{"formula": "Cu₂SSe", "sg": "P6̄m2", "xc": "WC", "atomic volume [Å^3/atom]": 18}
{"formula": "SnSi5C6", "sg": "P3m1", "xc": "DFT (PBE)", "atomic volume [Å^3/atom]": 11}
{"formula": "beta-GaSe", "sg": "P63/mmc", "xc": "PBE+D3(BJ)", "atomic volume [Å^3/atom]": 25, "observed": "volume = 24.24 Å³/atom (diffraction)"}
{"formula": "oldhamite (calcium sulfide)", "xc": "MACE-MPA-0 (machine-learned potential)", "atomic volume [Å^3/atom]": 23, "observed": "volume = 23.03 Å³/atom (diffraction)"}
{"formula": "In₄PAs₂Sb", "sg": "R3m", "case": "(0001) in-plane biaxial strain of +2%", "xc": "r2SCAN+D4", "atomic volume [Å^3/atom]": 30}
{"formula": "CoMnO2", "sg": "R-3m", "xc": "PBE+U", "atomic volume [Å^3/atom]": 10}
{"formula": "TaGe", "sg": "P63/mmc", "xc": "DFT (PBE)", "atomic volume [Å^3/atom]": 22}
{"formula": "SnNi₄GeO₈", "sg": "F4̄3m", "xc": "PBE+U", "atomic volume [Å^3/atom]": 11}